Calculated properties

## InGa₂AlSe₆ (110) (C2/c), slab thickness = 8.4 Å
HSE06 hybrid DFT results
CBM depth below vacuum: 4.2 eV

## MgCu₂GeTe₄ (I-42m), Pb-on-Cu substitution (Pb_Cu), 1-in-10 replacement
AM05 results
remark: doubtful: it includes the strain energy of another functional's geometry
substitutional energy: 0.7 eV

## Ir₆CoGa₅ (Immm), neutral Ir vacancy (V_Ir) (8-fold site), 24-atom cell, chemical potentials of the pure elements
GGA-PBEsol results
formation energy: 0.4 eV

## In₃Al₂NP₄ (Cm), neutral H in an interstitial position (Hᵢ), 30-atom supercell
BLYP+D3 results
remark: doubtful: the moment doesn't fit the electron count, so bands are partly filled on this k-mesh
net μ_spin per cell: 0.766 μ_B
largest single-site spin moment (m_max): 0.197 μ_B

## MoPtNi₄ (F-43m), neutral Ni vacancy (V_Ni), 24-atom cell, chemical potentials of the pure elements
r2SCAN meta-GGA results
formation energy: 0.8 eV

## LaAu₅Ga₂Sn (P4/mmm), Zn-on-Ga substitution (Zn_Ga), 1-in-8 replacement
GGA-PBEsol results
substitutional energy: 0.3 eV

## In4S3Se2Te (Cm), As substituting for Se (site 1 of 2), 1 in 6
DFT-LDA results
D(E) averaged from about 0.4 eV below to about 0.4 eV above EF: 0.283 states/eV per atom

## BaLa₂Se₃ (P-3m1)
DFT-LDA results
D(E) averaged from about 0.4 eV below to about 0.4 eV above EF: 0.481 states/eV per atom

## V₆PtGa (Pm-3), neutral Pt vacancy (Vac_Pt), 32-atom supercell
GGA-PBEsol results
D(E) averaged from about 0.4 eV below to about 0.4 eV above EF: 1.268 states/eV per atom

## Cu3NiSe4 (P-43m)
HSE06 hybrid DFT results
calculated bandgap: 0.0 eV

## V₄AuAlC₂ (11-20) (P-6m2), slab thickness = 5.8 Å
PET-MAD-S 1.6 (machine-learned potential) results
surface energy: 2.8 J/m2

## NdNi₂P₂ (I4/mmm)
r2SCAN meta-GGA results
volume: 15 Å³ per atom

## La₂Zn₃Al₆ (P31m), Zr-on-La substitution (Zr_La), 1-in-6 replacement
r2SCAN+SOC results
remark: doubtful: it includes the strain energy of another functional's geometry
substitutional energy: 1.4 eV

## Pt₂S₂SeTe (P2/m), neutral S on the Se site (S_Se), 24-atom supercell
r2SCAN+rVV10 results
D(E) averaged from about 0.4 eV below to about 0.4 eV above EF: 0.186 states/eV per atom

## MgTi₂Mo (P4/mmm)
r2SCAN meta-GGA results
D(E) averaged from about 0.2 eV below to about 0.2 eV above EF: 0.958 states/eV per atom
⟨vF⟩: 2.693 10⁵ m/s

## Au (R-3m)
PET-MAD-S 1.6 (machine-learned potential) results
volume: 18 Å³ per atom
measured: Au (Fm-3m): volume = 16.96 Å³/atom (diffraction)

## Cd₄Zn₃Te₇ (R3m), Tl-on-Cd substitution (Tl_Cd) (site 1 of 4), 1-in-12 replacement
r2SCAN meta-GGA results
remark: doubtful
net μ_spin per cell: 0.333 μ_B
largest single-site spin moment (m_max): 0.059 μ_B

## ordered Ga₀.₅Al₀.₅As (P-3m1), Si-on-Ga substitution (Si_Ga), 1-in-9 replacement
HSE06 hybrid DFT results
remark: doubtful: it includes the strain energy of another functional's geometry
substitutional energy: 0.5 eV

## Pd2AsSe (P21/c), (001) surface, 14.2 Å film
HSE06 hybrid DFT results
calculated bandgap: 0.0 eV

## YZr₃Al₈ (P3m1)
GGA-PBEsol results
D(E) averaged from about 0.4 eV below to about 0.4 eV above EF: 0.424 states/eV per atom

## UReB₃ (P6₃/mmc), La-on-U substitution (La_U), 1-in-6 replacement
HISS results
D(E) averaged from about 0.4 eV below to about 0.4 eV above EF: 0.225 states/eV per atom

## ordered Mg₀.₂₅Zn₀.₇₅O (Cmmm), neutral Zn on the Mg site (Zn_Mg), 32-atom supercell
HSE06 hybrid DFT results
average nearest-neighbor outward relaxation at the defect site: 0.024 Å
largest displacement magnitude among host-lattice atoms: 0.025 Å

## delta-YH2 (Fm-3m)
MACE-MPA-0 (machine-learned potential) results
longitudinal sound speed in the polycrystalline material: 6.436 km/s
polycrystalline transverse sound velocity: 3.807 km/s
Debye temperature (elastic): 550.5 K
measured: Debye temperature = 537 K

## rutile-type IrO₂, Be-on-Ir substitution (Be_Ir), 1-in-8 replacement
r2SCAN meta-GGA results
a-axis length: 4.456 Å
c: 3.101 Å
⟨dNN⟩ (dopant site, 6-fold coordination): 1.890 Å
relative change in mean atomic volume: -3.311 %

## Ca₂Au₃Zn₆ (P31m), neutral Au vacancy (V_Au), 33-atom supercell
HISS results
D(E) averaged from about 0.4 eV below to about 0.4 eV above EF: 0.352 states/eV per atom

## Ta₃Fe (Pm-3n)
rSCAN results
D(E) averaged from about 0.4 eV below to about 0.4 eV above EF: 0.697 states/eV per atom

## PdAu₆In (Fmmm)
r2SCAN meta-GGA results
D(E) averaged from about 0.4 eV below to about 0.4 eV above EF: 0.313 states/eV per atom

## ordered In₀.₆Al₀.₄N (Imm2), neutral In self-interstitial (Inᵢ), 30-atom cell, chemical potentials of the pure elements
PET-OMat-S (machine-learned potential) results
formation energy: 7.0 eV

## Mn₂FeTaO₆ (R3), Ag-on-Mn substitution (Ag_Mn) (site 1 of 2), 1-in-8 replacement
SOGGA results
net μ_spin per cell: 16 μ_B
largest single-site spin moment (m_max): 4.349 μ_B

## MoPd₆In (P4/mmm)
GGA-PBEsol results
D(E) averaged from about 0.4 eV below to about 0.4 eV above EF: 0.682 states/eV per atom
spin polarisation of the electronic states near the Fermi level: 12.37 %
largest single-site spin moment (m_max): 0.410 μ_B

## MgIr₂In (P4/mmm), neutral Ir on the Mg site (Ir_Mg), 32-atom cell, chemical potentials of the pure elements
r2SCAN+SOC results
formation energy: 2.0 eV

## LaN2 (Fm-3m)
MS-B86bl results
D(E) averaged from about 0.2 eV below to about 0.2 eV above EF: 1.389 states/eV per atom
⟨vF⟩: 3.048 10⁵ m/s